Crystal  Space group  System  Method  Remark  Result  observed
ScPd4Au5  P-1  (001) surface, 18.2 Å film  r²SCAN  -  mean nearest-neighbour (NN) spacing 2.758 angstrom; film thickness measured between the outermost atomic centers 17.03 angstrom; shortest interatomic distance d_min 2.603 angstrom  -
AgAuSn  F-43m  (110) surface, 9.0 Å film  PBEsol  doubtful  density of states N(E) averaged over approximately EF ± 0.2 eV 0.283 states/eV per atom  -
Bi2Ba5O2  C2/m, No. 12  (001)-oriented surface, 15.5 Å film  HSE12  -  E_vac − E_VBM 3.06 eV  -
TiPo  P63/mmc, No. 194  (10-10)-oriented surface, 6.5 Å film  PBEsol  -  work function φ 3.95 eV  -
ordered In0.2Al0.8P0.6Sb0.4  R3m, No. 160  (11-20)-oriented surface, 8.2 Å film  WC  -  E_vac − E_VBM 4.98 eV  -
PdLaMg  P-62m, No. 189  (10-10)-oriented surface, 13.2 Å film  r²SCAN  -  density of states N(E) averaged over approximately EF ± 0.2 eV 0.808 states/eV per atom  -
Cu2La  I41/amd, No. 141  -  PBEsol  -  mean atomic volume 20.1 Å^3/atom  Cu2La (P6/mmm): volume 20.81 Å³/atom (diffraction)
GaHfSc2  P4/mmm, No. 123  (110)-oriented surface, 4.5 Å film  HSE06  -  theoretical electronic band gap 0.00 eV  -
AuAgTa4  P1, No. 1  -  HSE06  -  density of states N(E) averaged over approximately EF ± 0.4 eV 0.627 states/eV per atom  -
A15 Cr3Ge  -  Ni incorporated on the Cr sublattice (Ni_Cr), 1 in 24  r2SCAN+rVV10  -  density of states N(E) averaged over approximately EF ± 0.4 eV 0.784 states/eV per atom  -
ordered TaAs0.4P0.6  P-6m2, No. 187  neutral P-site vacancy (V_P) (site 2 of 2), 30-atom cell  BEEF-vdW  -  density of states N(E) averaged over approximately EF ± 0.4 eV 0.317 states/eV per atom  -
AlAuZr  F-43m, No. 216  -  HSE06  -  theoretical electronic band gap 0.86 eV  -
Al10Ag5Cd  Imm2, No. 44  middle pair  SCAN+rVV10  doubtful: it includes the strain energy of another functional's geometry  E(pair) − E(isolated defects) -0.050 eV  -
Hg2CdS3  I-4m2, No. 119  -  HISS+SOC  -  theoretical electronic band gap 1.31 eV  -
Cu4CaP2  R-3m, No. 166  Co incorporated on the Cu sublattice (Co_Cu) (6-fold site), 1 in 16  r²SCAN  -  unit cell dimension a 3.961 angstrom; cell parameter along the c axis 22.58 angstrom; average distance from the impurity site to the 6 nearest atoms 2.362 angstrom; change in cell volume per atom -0.711 %  -
NiCoZr2  P21/m, No. 11  Al incorporated on the Co sublattice (Al_Co), 25% Al  BLYP  -  density of states N(E) averaged over approximately EF ± 0.4 eV 0.825 states/eV per atom  -
Pb3BaS4  P4/mmm, No. 123  -  HSE06  -  mean atomic volume 28.2 Å^3/atom  -
Ni4Pt3Co  P4/mmm, No. 123  Mn incorporated on the Pt sublattice (Mn_Pt) (site 2 of 2), 16.7% Mn  WC  -  density of states N(E) averaged over approximately EF ± 0.4 eV 1.300 states/eV per atom; spin polarisation in the vicinity of the Fermi level -42.05 %; net spin magnetic moment per cell 13.65 μB; maximum spin magnetic moment on a single atom 3.620 μB  -
FeNi3  P4/mmm, No. 123  -  PBEsol+SOC  -  density of states N(E) averaged over approximately EF ± 0.2 eV 1.202 states/eV per atom; maximum spin magnetic moment on a single atom 2.559 μB; maximum absolute site-resolved orbital moment m_orb 0.055 μB  FeNi3 (Cu3Au type, Pm-3m): ordered moment 2.99 μB (for Fe, ordered state)
CaZnO2  Pnma  -  HSE06  -  formation enthalpy -2.22 eV atom⁻¹  -
ordered PtS0.5Se1.5  Cm, No. 8  -  BEEF-vdW  -  theoretical electronic band gap 0.00 eV  -
AlTi4C2S  P-6m2, No. 187  (11-20)-oriented surface, 6.2 Å film  GAM  -  theoretical electronic band gap 0.00 eV  -
Sr2SO5  C2, No. 5  -  HSE06  -  theoretical electronic band gap 3.23 eV  -
Co5Mn  P4/mmm, No. 123  (101)-oriented surface, 9.5 Å film  PBEsol  doubtful  net magnetization 1.23 μ_B/atom  -